Q: What does revTPSS give for GaIn2ScN4 (Cm, monoclinic) (under 2.5 GPa pressure)?
A: The electron effective mass is 0.12 m₀.

Q: What does rev-vdW-DF2 give for SnGe3Te4 (Pm, monoclinic) (+2% isotropic strain within the (001) plane)?
A: The cell parameter a is 4.668 angstrom, the unit cell dimension b is 4.351 angstrom, the c is 11.82 angstrom, the density is 5.857 g/cm3, the average nearest-neighbor distance is 2.814 angstrom and the minimum first-shell distance around Te is 2.764 angstrom.

Task: estimate the DFT (r2SCAN) result for In4ScYN6 (Cm, monoclinic) (remark: doubtful).
Answer: harmonic mean of the directional hole effective masses 3.619 m₀

Q: What does DFT (PBEsol) give for B2 MgAg (Pm-3m) (at 4 GPa)?
A: The cell parameter a is 3.230 angstrom, the density is 6.514 g/cm3, the average nearest-neighbor distance is 2.797 angstrom, the minimum first-shell distance around Ag is 2.797 angstrom, the d_max from Ag to its first coordination shell is 2.797 angstrom and the volumetric strain is -4.777 %.
When MgAg (beta', Pm-3m) at ambient pressure is measured, the density is 6.05 g/cm³ (single crystal, 250 K). When MgAg (B2, Pm-3m) at ambient pressure is measured, a = 3.311 Å.

Task: estimate the PBE+D3(BJ) result for VMoS3Te (P3m1, trigonal) (+1.2% isotropic strain within the (0001) plane) (remark: doubtful: the average over energy may be far from the value at the Fermi level itself, and can even change the other way).
Answer: density of states within about 0.2 eV of the Fermi energy 0.400 states/eV per atom and DOS spin polarization near E_F -56.12 %

Q: What does RPBE give for Ga4P3Sb (Amm2, orthorhombic) (uniaxial strain ∥ [100]: +1%)?
A: The energy relative to the unstrained structure is 0.751 meV/atom and the tension-positive uniaxial stress is 0.967 GPa.

Q: What does MACE-MPA-0 (machine-learned potential) give for NaNO3 (R3m, rhombohedral)?
A: The E_form is -1.10 eV atom⁻¹.
In experiments on NaNO3 (R-3c), the formation enthalpy is -467.85 kJ/mol (298 K).

Q: What does DFT (PBE) give for TiZr2HfO8 (P-4m2, tetragonal)?
A: The electron effective mass is 1.29 m₀.

Task: estimate the PET-OMat-S (machine-learned potential) result for TaZr2C (P6_3/mmc, hexagonal) (remark: without LO-TO splitting).
Answer: highest-frequency Γ mode without LO–TO splitting 540 cm⁻¹

Task: estimate the DFT (PBE) result for rock salt SnAs (Fm-3m, cubic) (remark: doubtful).
Answer: density of states within about 0.2 eV of the Fermi energy 0.332 states/eV per atom

Q: What does DFT (r2SCAN) give for YGdP2 (R-3m, rhombohedral) (remark: doubtful: it includes the strain energy of another functional's geometry)?
A: The E_form is -1.84 eV atom⁻¹.

Q: What does DFT (PBE) give for PrPtSn (P-62m)?
A: The density is 10.82 g/cm3, the average nearest-neighbor distance is 2.938 angstrom, the cell parameter a is 7.616 angstrom, the c is 4.169 angstrom and the average Pr-site bond length (11 nearest neighbors) is 3.266 angstrom.
In the lab, it shows a = 7.55, c = 4.126 Å (Guinier X-ray powder diffraction).

Q: What does DFT-LDA give for face-centered cubic Mg?
A: The bulk modulus B_0 is 39 GPa.
Experimentally, Mg (hcp, P63/mmc) has a bulk modulus of 35.6 GPa (298 K, annealed).

Task: estimate the DFT (PBE) result for AlGa3P2As2 (Cm, monoclinic) (uniaxial strain ∥ [001]: +1.5%).
Answer: d_max from Al to its first coordination shell 2.498 angstrom and avg. transverse strain ε_T -0.324 %

Task: estimate the optB88-vdW result for CuLaBaBO5 (P4bm, tetragonal).
Answer: density of states within about 0.4 eV of the Fermi energy 0.105 states/eV per atom

Q: What does PW91 give for Ta2NbC3 (P-3m1) (at 3 GPa)?
A: The density of states at the Fermi level is 0.286 states/eV per atom.